DFT results

Task: estimate the PET-MAD-S 1.6+D3(BJ) (machine-learned potential) result for CsCN (Pmmn, orthorhombic).
Answer: enthalpy of formation -0.43 eV per atom
Experiment gives CsCN (Pm-3m) a formation enthalpy of -27 kcal/mol (298 K).

Q: What does rev-vdW-DF2 give for Sn₂TiSe₃Te₃ (P3m1, trigonal)?
A: The calculated band-gap energy is 0.00 eV.

Task: estimate the HISS result for Au₂GaPb₂ (Cmc2₁, orthorhombic) (under uniaxial strain of -2.25% in the [100] direction).
Answer: electronic DOS in a window of about ±0.2 eV centered on the Fermi energy 0.236 states/eV per atom

Q: What does PBEsol give for CrTi₃P₄ (P2/m, monoclinic) (remark: not the ground state)?
A: The density is 4.527 g cm⁻³, the avg. NN distance rNN is 2.420 Å, the a-axis length is 5.784 Å, the unit-cell parameter b is 3.393 Å, the c is 5.971 Å and the angle between the a and c axes of the conventional cell is 90.08 degrees.

Q: What does PBEsol give for SnGe₅Se₅Te (P2/m, monoclinic) (at 3 GPa)?
A: The reflectivity at 589 nm is 77.05 %, the n(589 nm) is 3.550, the 589 nm extinction coefficient is 6.416, the n(193 nm) is 1.468 and the 193 nm extinction coefficient is 1.834.

Q: What does SevenNet-0 (machine-learned potential) give for Mg3Cd2Zn3O8 (Cm)?
A: The incompressibility is 111 GPa.

Task: estimate the r²SCAN+rVV10 result for AgIn₂PSe₂ (I-4m2, tetragonal).
Answer: calculated minimum direct band gap 0.286 eV

Task: estimate the PBEsol result for TiAgF₆ (Fm-3m, cubic).
Answer: enthalpy of formation -2.50 eV per atom

Q: What does r²SCAN+D3(BJ)-ATM give for C₆H₆N₂O₂ (Pna2₁, orthorhombic) (at 2 GPa)?
A: The electron effective mass m* is 2.62 m0.

Q: What does HSE06 give for Ruddlesden-Popper Sr₂TiO₄?
A: The calculated band-gap energy is 3.51 eV.
Experimentally, it has a band gap of 3.5 eV (powder, UV-Vis against BaSO4).

Task: estimate the MACE-MPA-0 (machine-learned potential) result for YHf₂Al₄ (I4/mmm, tetragonal).
Answer: lowest Γ-point phonon frequency excluding acoustic modes (imaginary reported as negative) 50.78 1/cm

Q: What does r²SCAN+D3(BJ) give for Ga2TeSe (P63mc) (+1.6% biaxial strain in the (0001) plane)?
A: The lowest Γ-point phonon frequency excluding acoustic modes (imaginary reported as negative) is 17.29 1/cm.